Computed values

Crystal, Symmetry, Case, experimental value, Functional, Remark, Result
argutite (GeO2), -, +2.4% biaxial strain parallel to (001), -, rigid-ion Morse (force field), -, E_strained − E_unstrained 15.34 meV per atom; ⟨σ_∥⟩ (tension positive) 10.21 GPa
GeSi7, "Amm2, no. 38", +0.5% biaxial strain parallel to (100), -, PET-MAD-S 1.6 (machine-learned potential), -, E_strained − E_unstrained 0.604 meV per atom; ⟨σ_∥⟩ (tension positive) 0.925 GPa
Cu2AgBr3, "I-4m2, no. 119", -, -, DFT-HSE06, -, computed E_gap 2.01 eV
NaCl-type HgSe, -, -, -, DFT-PBE, -, density of states N(E) averaged over approximately E_F ± 0.2 eV 0.509 states/eV per atom; average Fermi velocity 6.827 10⁵ m/s
VSe2, -, "sheet, constrained to the VS2 lattice", -, DFT-PBE, -, magnetization M 0.30 μB/atom
NiCoFe4, "Pm, no. 6", [100]–[010] shear strain: +6.75%, -, DFT-PBE, -, density of states N(E) averaged over approximately E_F ± 0.2 eV 0.906 states/eV per atom; spin polarization near E_F -39.48 %; maximum site-projected spin moment 2.542 Bohr magnetons
SiC, Cm, -0.8% uniaxial strain along [010], -, Tersoff (force field), doubtful: it relaxed to a cell whose proportions differ from the given one's by over 8%, E_strained − E_unstrained 0.524 meV per atom; applied uniaxial stress (σ > 0 for tension) -1.920 GPa
GaInSe2, -, sheet, -, DFT (LDA), -, lowest zone-center optical phonon frequency (negative if imaginary) 44.33 cm^-1
Zn2CoRhLa2, "Pnma, no. 62", -, -, DFT-PBE, -, E_f -0.42 eV/atom
Ba2AlTaO6, P4/mmm, -, -, MACE-MPA-0 (machine-learned potential), -, single-crystal elastic constant C44 115.6 GPa
IrTe2, "P-3m1, no. 164", -, -, rev-vdW-DF2, -, electronic density of states at the Fermi level N(E_F) 0.657 states/eV per atom; average Fermi velocity 5.247 10⁵ m/s
SnSiO4, "Cmmm, no. 65", "(010)-plane biaxial strain: +1%, cell clamped out of plane", -, GW (G₀W₀@LDA), -, computed E_gap 3.93 eV
ZrHfCaSrO6, "F-43m, no. 216", -, -, r2SCAN+rVV10, -, m_e* 0.51 m₀
Al6NiCo2, "P-3m1, no. 164", -, -, SevenNet-0 (machine-learned potential), -, G_H 43.06 GPa; E_VRH 116.5 GPa; single-crystal elastic constant C11 189.8 GPa; single-crystal elastic constant C12 103.2 GPa; single-crystal elastic constant C13 105.6 GPa; single-crystal elastic constant C33 182.8 GPa
defect chalcopyrite CdAl2S4, I-4, at 2 GPa, -, DFT-PBEsol, -, m_e* 0.29 m₀
fluorite-type CrO2, -, -, -, DFT-PBEsol, -, computed E_gap 0.56 eV
BiSnMn, "Fmmm, no. 69", -2.25% biaxial strain parallel to (010), -, DFT-r2SCAN, -, magnetization M 1.11 μB/atom
Ga2TeSe, P-3m1, P-3m1 order with 10% unlike pairs, -, PBE+D3(BJ), -, average volume per atom 27.2 Å³/atom
Ni2Al3, "P4/mmm, no. 123", -, "Ni2Al3 (δ, P-3m1): formation enthalpy -283 kJ/mol (298 K)", vdW-DF-cx, -, E_f -0.51 eV/atom
Sn2STe, -, "sheet, strained +4% along both in-plane axes", -, DFT-PBE, -, E_vac − E_CBM 3.62 eV
NaSb, P4/mmm, -, -, DFT-PBEsol, -, average Fermi velocity 11.01 10⁵ m/s
AlGa2Sb3, "Imm2, no. 44", +2% [100] uniaxial strain, -, DFT-PBE, -, unit-cell edge length a 4.501 Å; b lattice parameter 13.19 Å; unit cell dimension c 6.147 Å; density 4.840 g/cc; mean distance to the closest neighbouring atom 2.692 Å; shortest center-to-vertex distance in the Al coordination polyhedron 2.699 Å
cubic LaAlO3, Pm-3m, -1% biaxial strain in the (001) plane, "unstrained LaAlO3 (R-3c): band gap 5.6 eV (single crystal, optical measurement)", DFT-HSE06, -, computed minimum direct band gap 4.886 eV
rock salt CdO, -, -, -, WC, doubtful, density of states N(E) averaged over approximately E_F ± 0.2 eV 0.041 states/eV per atom
Cu2SnHfO4, Cm, -, -, DFT (LDA), -, E_f -1.75 eV/atom
LaCrO2S, P4/mmm, -, -, DFT-PBE, not the ground state, density 5.744 g/cc; mean distance to the closest neighbouring atom 2.230 Å; unit-cell edge length a 4.019 Å; unit cell dimension c 4.564 Å; average Cr-site bond length (4 nearest neighbors) 2.009 Å
cubic spinel Ga2ZnO4, -, +3% [111] uniaxial strain, -, HSE06@PBE, -, computed minimum direct band gap 4.220 eV
layered hexagonal AlN, -, -1.5% biaxial strain parallel to (10-10), -, DFT-r2SCAN, -, E_strained − E_unstrained 4.867 meV per atom; ⟨σ_∥⟩ (tension positive) -5.299 GPa
1T-HfS2, P-3m1, -, -, HSE06@PBE, -, computed minimum direct band gap 2.794 eV
AlIn3O6, "R3, no. 146", +2% biaxial strain parallel to (10-10), -, SevenNet-0 (machine-learned potential), -, average volume per atom 12.3 Å³/atom
Mo3TaS6Te2, "P-6m2, no. 187", -, -, PBE+D3(BJ), -, average volume per atom 19.1 Å³/atom
AlBN2, "Amm2, no. 38", -, -, r2SCAN0, -, computed E_gap 4.70 eV